## PdAg<sub>2</sub>Ga (Fmmm, No. 69)
r²SCAN results
volume: 16.2 Å³/atom

## AlB<sub>7</sub>N<sub>8</sub> (P3m1, No. 156)
GGA-PBEsol results
volume: 6.4 Å³/atom

## tilasite (CaMgAsO<sub>4</sub>F), at a pressure of 8 GPa
r2SCAN+D3(BJ)-ATM results
volume: 11.2 Å³/atom
lab value: CaMgAsO4F (C2/c) at ambient pressure: volume = 12.11 Å³/atom (diffraction)

## Hf<sub>2</sub>Zr<sub>3</sub>NbN<sub>6</sub> (P-6m2, No. 187)
PET-OMAD-S (machine-learned potential) results
volume: 11.4 Å³/atom

## TaNb2CN2 (Cm)
r2SCAN+SOC results
volume: 11.0 Å³/atom

## AlCoRhNi (Pmmm)
MS-PBEl results
volume: 12.3 Å³/atom

## InGa2Al3As4Bi2 (Cm)
r²SCAN results
volume: 26.6 Å³/atom

## GaAl<sub>2</sub>N<sub>3</sub> (Imm2, No. 44), under biaxial strain of +2% in the (001) plane
r²SCAN results
volume: 10.9 Å³/atom

## Au<sub>3</sub>NbSe<sub>2</sub>STe (Cm, No. 8)
r²SCAN results
volume: 27.9 Å³/atom

## Ba<sub>2</sub>ScBiO<sub>6</sub> (R-3, No. 148)
SCAN0 results
remark: doubtful
volume: 14.4 Å³/atom

## Mo<sub>3</sub>Ru (Immm, No. 71)
GGA-PBEsol results
volume: 14.9 Å³/atom

## Mg<sub>3</sub>BeAs<sub>2</sub>O (P4/mmm, No. 123)
MACE-MPA-0 (machine-learned potential) results
volume: 18.5 Å³/atom